Task: estimate the DFT-r2SCAN result for Ca2Rh3Zn [R-3m].
Answer: softest optical mode frequency at q = 0 (negative if unstable) 89.34 cm-1

Q: What does DFT-r2SCAN give for SrCaHf2O6 [Pmc21]?
A: The calculated density is 7.312 g/cm³, the mean NN distance is 2.147 Å, the unit-cell parameter a is 8.074 Å, the b-axis lattice constant is 5.661 Å, the lattice constant c is 5.770 Å and the avg. NN distance at the Hf site (6 neighbors) is 2.084 Å.

Q: What does rev-vdW-DF2 give for Na3Ag2AuF6 [C2/m] (+1.6% biaxial strain in the (001) plane, other dimensions held)?
A: The strain energy is 0.467 meV/atom and the mean in-plane stress (negative in compression) is 0.880 GPa.

Q: What does DD-RSH-CAM give for cubic BAs [F-43m] (uniaxial [110] strain of +1.6%, laterally clamped)?
A: The calculated Eg^dir is 3.934 eV.
Experiment gives unstrained BAs (zinc blende, F-43m) a smallest direct gap of 4.12 eV (300 K, spectroscopic ellipsometry).

Q: What does DFT-r2SCAN give for zircon-type ScVO4 [I41/amd]?
A: The single-crystal elastic constant C44 is 32.97 GPa, the maximum zone-centre phonon frequency ω_max of the modelled cell is 938.6 cm-1, the Poisson's ratio (Voigt–Reuss–Hill average) is 0.356, the vL (polycrystal) is 7.886 km/s, the transverse elastic wave velocity in the polycrystal is 3.725 km/s and the Debye temperature derived from elastic moduli is 548.0 K.

Task: estimate the DFT-HSE06 result for L10 MnAl (biaxially strained by -1.6% in the (110) plane) (remark: doubtful).
Answer: strain energy 5.244 meV/atom and mean in-plane stress (negative in compression) -3.456 GPa

Task: estimate the MS2 result for HgTiO3 [R-3].
Answer: calculated band-gap energy 1.82 eV

Q: What does SevenNet-0 (machine-learned potential) give for PdPtAgZn [I4/mmm]?
A: The softest optical mode frequency at q = 0 (negative if unstable) is 74.40 cm-1.

Q: What does DFT-PBEsol give for In2Al5P7 [I-4m2]?
A: The effective mass of electrons is 0.37 m_0.

Task: estimate the GAM result for Sn4Ge7Si [P3m1] (biaxially strained by -2% in the (0001) plane).
Answer: electronic DOS in a window of about ±0.4 eV centered on the Fermi energy 0.165 states/eV per atom

Q: What does DFT-PBEsol give for In3Al2N2P3 [R3m] ([1-100] axis strained uniaxially by -1.2%)?
A: The softest optical mode frequency at q = 0 (negative if unstable) is 39.27 cm-1.

Task: estimate the DFT-r2SCAN result for WAlO4 [Cmmm] (-4.5% uniaxial strain along [001]).
Answer: maximum distance from O to its first-shell neighbors 1.988 Å and ⟨ε⊥⟩ 1.179 %

Task: estimate the DFT-r2SCAN result for Sc2TiN [Immm] (same cell size and shape as Sc2ZrN).
Answer: electronic DOS in a window of about ±0.2 eV centered on the Fermi energy 0.794 states/eV per atom, average Fermi velocity 2.398 10⁵ m/s, direction-averaged Drude plasma frequency 2.889 eV and orientation-averaged ρλ product 16.94 10⁻¹⁶ Ω m²

Task: estimate the DFT-PBEsol result for Ta2SiGe3 [Cm].
Answer: softest optical mode frequency at q = 0 (negative if unstable) 125.7 cm-1, electron-phonon coupling constant λ 0.269 and electron mean free path (EMFP) at 300 K 13.64 nm

Q: What does DFT-r2SCAN give for SrSb [Immm]?
A: The softest optical mode frequency at q = 0 (negative if unstable) is 53.07 cm-1.

Task: estimate the PET-MAD-S 1.6+D3(BJ) (machine-learned potential) result for InSe [C2/m] (-0.75% biaxial strain in the (100) plane) (remark: doubtful: it relaxed to a cell whose proportions differ from the given one's by over 8%; without LO-TO splitting).
Answer: ω_max(Γ) 229 cm-1
Experimentally, unstrained InSe (gamma (layered), R3m) has a highest zone-centre phonon of 227 cm⁻¹ (Raman).

Q: What does DFT-r2SCAN give for KMg2Cd2Sb3 [R-3m]?
A: The volume is 30.7 Å³ per atom.

Q: What does DFT-r2SCAN give for Mg4CdS5 [I-4m2]?
A: The Voigt–Reuss–Hill shear modulus is 20.35 GPa, the modulus of elasticity (Hill average) is 54.95 GPa, the single-crystal elastic constant C11 is 95.54 GPa, the single-crystal elastic constant C12 is 34.61 GPa and the single-crystal elastic constant C13 is 53.69 GPa.

Q: What does DFT-r2SCAN give for CdZn3W4Se16 [P2] (remark: doubtful: it includes the strain energy of another functional's geometry)?
A: The formation energy per atom is -0.27 eV per atom.

Task: estimate the SCAN+rVV10 result for PtCu2Al3 [Cmmm].
Answer: electronic DOS in a window of about ±0.2 eV centered on the Fermi energy 0.261 states/eV per atom

Task: estimate the DFT-r2SCAN result for phenacite-type Ge3N4 (under +1.2% shear between [1-100] and [11-20]).
Answer: softest optical mode frequency at q = 0 (negative if unstable) 112.5 cm-1, average high-frequency dielectric constant 4.774 and n_avg (long-wavelength limit, mean over directions) 2.185
Experiment gives unstrained Ge3N4 (Fd-3m) a refractive index of 2.4 (Brillouin scattering combined with laser ultrasonics).

Q: What does PET-OMAD-S (machine-learned potential) give for LaInSi2 [P-3m1] (biaxially strained by -3% in the (11-20) plane)?
A: The strain energy is 12.67 meV/atom and the mean in-plane stress (negative in compression) is -3.242 GPa.

Q: What does AM05 give for CrIr3 [Pm-3m] (remark: without LO-TO splitting)?
A: The ω_max(Γ) is 190 cm-1.

Q: What does DFT-r2SCAN give for MgSnCl6 [R-3]?
A: The directional harmonic mean hole mass ⟨1/mh*⟩⁻¹ is 1.096 m_0.